Calculated properties

compound	space group	case	measured	theory	computed bandgap energy [eV]
RbSbF₆ (rubidium hexafluoroantimonate)	R3̄	(112̄0) facet, 11.6 Å film	-	PBEsol	5.13
SnPb2CGe2	I-4m2	(100) surface, 4.2 Å film	-	PBEsol	0.00
Ga1 In1 S1 Se1	Pm	-	-	HSE06+D3(BJ)	1.55
Mo2 Si8 Ta1 Zr1	C222	-	-	PBE	0.00
Y₂O₃ (yttrium sesquioxide)	R3̄c	(0001) facet, 7.6 Å film	bulk Y2O3 (Ia-3): band gap 5.6 eV (approximate value)	HSE06@PBE	4.11
wurtzite gallium monophosphide(101̄0) slab	-	13.5 Å film	GaP (P63mc): band gap 2.19 eV (nanostructure, film, 10 K, photoluminescence excitation)	rev-vdW-DF2	1.32
Cd1 Pb1 S1 Se1	P6₃mc	-	-	r2SCAN	1.42
Br1 Co1 S1	-	ultrathin sheet	-	PBEsol	0.00